GaAlTe3 in C2/m
functional: r2SCAN+rVV10
calculated energy gap: 0.5 eV

kermesite (antimony oxysulfide)
functional: HSE
calculated energy gap: 2.0 eV

HClO in Cc
functional: HSE
calculated energy gap: 4.4 eV

Zr2N2S in P-3m1
functional: HSE
calculated energy gap: 1.4 eV
measured: Zr2N2S (P63/mmc): optical gap = 2.9 eV (film, nanostructure, 99 nm, ellipsometry)

tin niobate in C2/c
functional: HSE
calculated energy gap: 2.5 eV
measured: optical gap = 2.3 eV (powder, diffuse reflectance)

Na₂Fe₁₁O₁₇ in R-3m
functional: r2SCAN+U
calculated energy gap: 0.8 eV

LuThPt₂ in Amm2
functional: r²SCAN
calculated energy gap: 0.0 eV

KGdSe₂ in R-3m
functional: r²SCAN
calculated energy gap: 2.4 eV

HgHfF₆ in P-6
functional: HSE
calculated energy gap: 5.7 eV

RbCr₂O₄ in P2₁/m
functional: r2SCAN+U
calculated energy gap: 0.0 eV

Ba₂HfSnO₆ in Fm-3m
functional: an optimally tuned hybrid with spin-orbit coupling
calculated energy gap: 6.6 eV

BaPt₂Zn₃ in Cmcm
functional: r²SCAN
calculated energy gap: 0.0 eV